Simulation summary

In experiments on RuGe (B20 cubic, P213), the band gap is 0.15 eV (ceramic, electrical resistivity). Within r2SCAN meta-GGA, RuGe (Pm3̄m) is found to have a theoretical VBM–CBM gap of 0.00 eV.
Experimentally, Cu3AsS4 (Pmn21) has a band gap of 1.24 eV. Cu₃AsS₄ (Pmn2₁) was studied in HSE06 hybrid DFT, where its theoretical VBM–CBM gap equals 0.97 eV.
LiBiGe₃Te₅ (R3m) was studied in HSE06 hybrid DFT, where its theoretical VBM–CBM gap equals 1.13 eV.
Within r2SCAN meta-GGA, BaPd₅As₂ (Immm) is found to have a theoretical VBM–CBM gap of 0.00 eV.